| Crystal | Symmetry | measured | Functional | Result |
|---|---|---|---|---|
| Be2AlCl3F4 | Fmmm, #69 | - | r2SCAN | volume per atom 17 Å^3/atom |
| CdZnB4S8 | P-4, #81 | - | r2SCAN | volume per atom 16 Å^3/atom |
| magnesiochromite (MgCr2O4) | - | volume = 10.32 Å³/atom (293 K, diffraction) | r²SCAN+U | volume per atom 10 Å^3/atom |
| Na2HgO2 | I4/mmm, #139 | - | r²SCANh | net spin moment 0.0 μB per atom |
| GaCrS3 | Fddd, #70 | - | PBE | mass density 3.82 g/cm^3; E_hull (compound itself excluded from the hull) 54 meV/atom; cohesive energy 3.84 eV per atom |
| SeO2 | Cmce | SeO2 (P42/mbc): formation enthalpy = -226 kJ/mol, or -0.781 eV/atom | r2SCAN | E_f -0.7 eV per atom |
| VMnFeSi | F-43m, #216 | - | PBE | E_f -0.5 eV per atom |
| CaEu2O3 | C2/c, #15 | - | r2SCAN | net spin moment 2.3 μB per atom |
| NiSeS | Pmn21, #31 | - | r2SCAN | E_f -0.3 eV per atom |
| Sr(O2)2 | Immm | - | r2SCAN | volume per atom 14 Å^3/atom |
| Sn | Pm-3m | Sn (I41/amd): cohesive energy = 3.12 eV per atom (heats of formation); Sn (white (β), I41/amd): density = 7.28 g/cm³ (298 K) | r2SCAN | mass density 6.91 g/cm^3; cohesive energy 3.12 eV per atom; electronic density of states at the Fermi level N(E_F) 0.545 per eV per atom |
| EuB2O3F2 | Pnma, #62 | - | r2SCAN | volume per atom 10 Å^3/atom |